Calculated properties

PBE0 predicts that cubic IrSb3 in Im-3 has a length of lattice vector a of 9.270 Å. When it is measured, a = 9.253 Å.